chalcopyrite BeSiN2 (space group I-42d) (+1.6% uniaxial strain along [001]) was studied in PBEsol, where its mean transverse strain equals -0.476 %.

PtNiGeSi (space group P21/m) (-1.5% uniaxial strain along [010]) was studied in r2SCAN, where its volume equals 14 Å³/atom.

In the lab, Si (phase not stated) shows a smallest direct gap of 3.4 eV (4 K). Si (space group C2/m) was studied in GFN1-xTB (tight binding), where its calculated smallest direct gap equals 0.438 eV.

Within PBEsol, PdP2 (space group C2/c) (on the lattice of NiP2) is found to have a mean distance to the nearest neighbour of 2.147 Å and a mean distance from the Pd site to its 4 nearest neighbours of 2.212 Å.

Within RPBE, FeCo2Ni (space group Pmm2) (remark: doubtful: it includes the strain energy of another functional's geometry) is found to have a formation energy of 0.0 eV/atom.

Measurements on CaFCl (P4/nmm) at ambient pressure find a volume of 17.23 Å³/atom (diffraction). Within PBEsol, rorisite (CaFCl) (at 5 GPa) is found to have a volume of 16 Å³/atom.

Pb2BiNbO6 (space group P4/mmm) was studied in LDA (remark: doubtful: it includes the strain energy of another functional's geometry), where its formation energy equals -1.7 eV/atom.

Within PBE, ordered Sn0.5Si0.5O2 (space group I4_1md) (-0.5% uniaxial strain along [001]) is found to have a hole mass (harmonic mean over directions) of 1.473 m_e, an energy relative to the unstrained cell of 0.368 meV/atom and a uniaxial stress, positive in tension of -2.211 GPa.

Within PET-OMat-S (machine-learned potential), MgZnSSe (space group P3m1) (+2% biaxial strain in the (0001) plane) is found to have an energy relative to the unstrained cell of 5.483 meV/atom and a mean in-plane stress, positive in tension of 1.815 GPa.

Within PBE, MnCu2 (space group Pnma) (+4.5% uniaxial strain along [100], other dimensions held) is found to have a density of states within about 0.4 eV of the Fermi level of 0.650 states/eV per atom, a largest spin moment on one atom of 3.380 μB, an energy relative to the unstrained cell of 13.54 meV/atom and a uniaxial stress, positive in tension of 7.062 GPa.

Experimentally, LaAlO3 (R-3c) at ambient pressure has a band gap of 5.6 eV (single crystal, optical measurement). cubic LaAlO3 (space group Pm-3m) (at 3 GPa) was studied in GW (G0W0@PBE), where its calculated smallest direct gap equals 5.005 eV.

Ga3Al2N3Sb2 (space group R3m) was studied in PET-OMat-S (machine-learned potential), where its volume equals 17 Å³/atom.

Within MACE-MPA-0 (machine-learned potential), HfCoNiSi2 (space group I-4m2) (-1.5% uniaxial strain along [001]) is found to have an energy relative to the unstrained cell of 1.658 meV/atom and a uniaxial stress, positive in tension of -2.591 GPa.

Within PBE+D3, Bi3Sb (space group Pm) (+1.5% uniaxial strain along [001]) is found to have a calculated band gap of 0.0 eV.

Na2Te (space group P63/mmc) was studied in GW (G0W0@PBE), where its calculated band gap equals 2.0 eV.

Within PBE, Fe5B2Ge (space group I4/mcm) is found to have a volume of 10 Å³/atom.